YbPd3B (Pm-3m): calculated and measured properties

### Volume
| source | value | notes |
|---|---|---|
| LDA+U | 14.82 Å³/atom | calculated |
| HISS | 15.72 Å³/atom | calculated |
| r²SCAN | 15.62 Å³/atom | calculated |
| HSE06 | 15.78 Å³/atom | calculated |
| PET-OMat-S (machine-learned potential) | 15.69 Å³/atom | calculated |
| r2SCAN+rVV10 | 15.42 Å³/atom | calculated |
| measured | 13.66 Å³/atom | diffraction |